Computed values

[r²SCAN] intermetallic W7Mo (R-3m): E_f = 0.00 eV per atom
[r²SCAN] intermetallic Co4Ga3Sn (R-3m) (remark: the magnetic order is undecided): magnetic moment = 0.00 μ_B/atom
[r2SCAN+U] CaNi2F6 (calcium nickel fluoride) (P-31m): atomic volume = 12.7 A^3/atom
[PBEsol] Ga2GeTe (I-42d): E_f = -0.16 eV per atom
[r²SCAN] Li4Ca2MgSi2N6 (C2/m): magnetic moment = 0.00 μ_B/atom
[r²SCAN] SrCa2Rh6P6 (strontium calcium rhodium phosphide) (Immm): compression modulus = 97 GPa
[r²SCAN] intermetallic FePd4Pt5 (Cmmm): maximum local moment m_max = 3.55 μB, magnetization = 0.47 T, Fermi-level spin polarization magnitude = 16 %, lowest energy among non-FM spin configurations, referenced to FM = 27 meV per magnetic atom
[r²SCAN] L10 FePd (P4/mmm): compression modulus = 179 GPa
[r2SCAN+rVV10] calcio-olivine (Ca2SiO4), (0 1 1) face: surface energy = 1.36 J/m^2
[r²SCAN] Ca3Si8P14 (P21/c): theoretical band gap Eg = 1.12 eV
[r²SCAN] Hf3CuSi3 (hafnium copper silicide) (C2/m), (0 0 1) face: vacuum work function = 4.83 eV
[PBEsol] gamma-Nb4N3: compression modulus = 305 GPa
[the relaxation of a second structure type (r2SCAN+rVV10)] chalcopyrite AgGaTe2: DFT band gap change on transformation to the α-NaFeO2-type structure = -0.78 eV, volume difference of the α-NaFeO2-type polymorph relative to the original structure = -19.2 %
[r²SCAN] Sc4SiS2 (Cmcm), (023) surface: surface energy = 1.10 J/m^2
[AFQMC on cohesion (with the RPA's size correction)] zincblende MgTe: AFQMC cohesive energy = 3.06 eV per atom, ratio of the correlation contribution to the total cohesive energy = 32.1 %; vs lab value: MgTe (phase not stated): cohesive energy 2.86 eV per atom (heats of formation)
[r²SCAN] Pu2O2S (P-3m1): atomic volume = 18.0 A^3/atom; vs lab value: volume 18.13 Å³/atom (diffraction)